Calculated properties

| Compound | Space group | Case | experimental value | Theory | Remark | Result |
|---|---|---|---|---|---|---|
| HfZr2MoC2N2 | #6 | 2 + 2 superlattice | - | LDA | - | near-Fermi-level density of states (DOS, window half-width ≈ 0.4 eV) 0.385 states/eV per atom |
| V3Mn3SnPb | P3m1 | 2 + 2 superlattice | - | PBEsol | - | near-Fermi-level density of states (DOS, window half-width ≈ 0.4 eV) 0.871 states/eV per atom; spin polarization ratio near the Fermi energy 17.84 %; largest atomic spin magnetic moment 1.372 μB |
| PtAu | #65 | 1 + 1 superlattice | - | PBE | - | near-Fermi-level density of states (DOS, window half-width ≈ 0.4 eV) 0.630 states/eV per atom |
| VCrMo2N4 | #164 | 1 + 1 superlattice | - | PBEsol | doubtful | near-Fermi-level density of states (DOS, window half-width ≈ 0.4 eV) 0.581 states/eV per atom |
| TaMoS4 | P-6m2 | - | - | optB88-vdW | doubtful | near-Fermi-level density of states (DOS, window half-width ≈ 0.4 eV) 0.333 states/eV per atom |
| TiSe | Pnma | - | - | LDA | doubtful: the average over energy may be far from the value at the Fermi level itself, and can even change the other way | near-Fermi-level density of states (DOS, window half-width ≈ 0.4 eV) 0.616 states/eV per atom |
| MnFeCoNi | #47 | 2 + 2 superlattice | - | WC | - | near-Fermi-level density of states (DOS, window half-width ≈ 0.4 eV) 1.246 states/eV per atom; spin polarization ratio near the Fermi energy -15.34 %; largest atomic spin magnetic moment 2.739 μB |
| In3AsSb2 | #156 | - | - | r²SCAN | - | near-Fermi-level density of states (DOS, window half-width ≈ 0.4 eV) 0.033 states/eV per atom |
| fcc cobalt | - | - | Co (P63/mmc): plasma energy = 3.97 eV (Drude fit by eye to infrared optical constants), product of resistivity and mean free path = 12.2 10⁻¹⁶ Ω m² (film, by Fuchs' model, Fuchs-Sondheimer fit of resistivity against thickness); Co (cubic close-packed (fcc), nanocrystalline, Fm-3m): ordered moment = 1.8 μB (film, 21.6 nm, for Co, 300 K, SQUID magnetometry) | PBE | - | near-Fermi-level density of states (DOS, window half-width ≈ 0.4 eV) 1.153 states/eV per atom; spin polarization ratio near the Fermi energy -68.08 %; largest atomic spin magnetic moment 1.643 μB; Drude plasma energy ħω_p averaged over directions 7.423 eV; direction-averaged resistivity scaling figure of merit (ρ0λ) 4.570 10⁻¹⁶ Ω m² |
| ordered Zr0.5Ti0.5 | #164 | 2 + 2 superlattice | - | PBE | - | near-Fermi-level density of states (DOS, window half-width ≈ 0.4 eV) 1.183 states/eV per atom |
| Al2Ga2N2PAs | #6 | 1 + 1 superlattice | - | rVV10 | - | near-Fermi-level density of states (DOS, window half-width ≈ 0.4 eV) 0.106 states/eV per atom |
| K2La2BiSb | #44 | 1 + 1 superlattice | - | PBEsol | - | near-Fermi-level density of states (DOS, window half-width ≈ 0.4 eV) 0.677 states/eV per atom |
| PdTeSe | #156 | - | - | LDA | - | near-Fermi-level density of states (DOS, window half-width ≈ 0.4 eV) 0.427 states/eV per atom |
| HfMoCN | P3m1 | 1 + 1 superlattice | - | LDA | - | near-Fermi-level density of states (DOS, window half-width ≈ 0.4 eV) 0.672 states/eV per atom |
| Pd2NiPtGe4 | Pm | 1 + 1 superlattice | - | PBE | - | near-Fermi-level density of states (DOS, window half-width ≈ 0.4 eV) 0.296 states/eV per atom |
| TiPtSiGe | #6 | 1 + 1 superlattice | - | LAK | - | near-Fermi-level density of states (DOS, window half-width ≈ 0.4 eV) 0.373 states/eV per atom |
| TaW3 | R-3m | - | - | r²SCAN | - | near-Fermi-level density of states (DOS, window half-width ≈ 0.4 eV) 0.377 states/eV per atom |
| Mn2CuCoSnGe | #187 | 1 + 1 superlattice | - | LDA | - | near-Fermi-level density of states (DOS, window half-width ≈ 0.4 eV) 0.720 states/eV per atom; spin polarization ratio near the Fermi energy -30.05 %; largest atomic spin magnetic moment 3.465 μB |
| CuRuRhNiAl4 | Pm | 2 + 2 superlattice | - | r²SCAN | - | near-Fermi-level density of states (DOS, window half-width ≈ 0.4 eV) 0.327 states/eV per atom |
| ZrNbCN | #123 | 1 + 1 superlattice | - | WC | - | near-Fermi-level density of states (DOS, window half-width ≈ 0.4 eV) 0.374 states/eV per atom |
| CoPd2Ni2 | #160 | - | - | PBEsol | - | near-Fermi-level density of states (DOS, window half-width ≈ 0.4 eV) 1.329 states/eV per atom; spin polarization ratio near the Fermi energy -60.69 %; largest atomic spin magnetic moment 1.830 μB |
| Fe2CoRhN | P4/mmm | 1 + 1 superlattice | - | PBEsol | - | near-Fermi-level density of states (DOS, window half-width ≈ 0.4 eV) 1.012 states/eV per atom; spin polarization ratio near the Fermi energy -32.34 %; largest atomic spin magnetic moment 2.359 μB |
| TaVNb2C2N2 | #6 | 1 + 1 superlattice | - | PBEsol | - | near-Fermi-level density of states (DOS, window half-width ≈ 0.4 eV) 0.560 states/eV per atom |
| GaAlNAs | #156 | - | - | PBE | - | near-Fermi-level density of states (DOS, window half-width ≈ 0.4 eV) 0.143 states/eV per atom |
| TaCuS2 | #186 | - | - | PBE | - | near-Fermi-level density of states (DOS, window half-width ≈ 0.4 eV) 0.059 states/eV per atom |
| hafnium nitride | #194 | - | - | PBE | - | near-Fermi-level density of states (DOS, window half-width ≈ 0.4 eV) 0.264 states/eV per atom |
| Si3CSn2 | #8 | - | - | PBEsol | - | near-Fermi-level density of states (DOS, window half-width ≈ 0.4 eV) 0.388 states/eV per atom |
| YAl2SiGe | #164 | 2 + 2 superlattice | - | PBEsol | - | near-Fermi-level density of states (DOS, window half-width ≈ 0.4 eV) 0.292 states/eV per atom |
| NbWSe4 | P-6m2 | - | - | vdW-DF-cx | - | near-Fermi-level density of states (DOS, window half-width ≈ 0.4 eV) 0.402 states/eV per atom |
| TiMoSiGe | #156 | 1 + 1 superlattice | - | r²SCAN | - | near-Fermi-level density of states (DOS, window half-width ≈ 0.4 eV) 0.556 states/eV per atom |
| TaNbCN | #156 | - | - | LDA | - | near-Fermi-level density of states (DOS, window half-width ≈ 0.4 eV) 0.495 states/eV per atom |
| MoVS2Te2 | P3m1 | - | - | LAK | - | near-Fermi-level density of states (DOS, window half-width ≈ 0.4 eV) 0.214 states/eV per atom; spin polarization ratio near the Fermi energy -30.11 %; largest atomic spin magnetic moment 0.981 μB |